DFT results

MS-B86bl gives VCu (space group Pmma) an average DOS within approximately ±0.2 eV of the Fermi level of 0.731 states/eV per atom and a Fermi velocity averaged over the Fermi surface of 3.545 10⁵ m/s.
SevenNet-0 (machine-learned potential) predicts that RbHgScF6 (space group P312) has a lowest optical-branch frequency at the BZ center (negative for an imaginary mode) of 42.35 cm-1.
r2SCAN meta-GGA predicts that HgCdS2 (space group Cm) has a calculated band gap of 0.61 eV.
DFT-LDA predicts that selenium (Se) (space group C2/m) has a volume of 26.6 Å³ per atom. When Se (P21/c) is measured, the volume is 30.13 Å³/atom (diffraction).
r2SCAN meta-GGA predicts that TaAg2Cu3 (space group P4mm) (at p = 4 GPa) has a calculated band gap of 0.00 eV.
DFT (PBEsol) gives Ti4CoAg (space group P4/mmm) a lowest optical-branch frequency at the BZ center (negative for an imaginary mode) of 95.77 cm-1.
HSE06 hybrid DFT gives lithium niobite (LiNbO2) (under biaxial strain of +1% in the (10-10) plane) a calculated band gap of 2.34 eV.
r2SCAN meta-GGA gives yttrium scandate (YScO3) (space group R3c) (remark: without LO-TO splitting) a top zone-centre optical mode of 649 cm-1.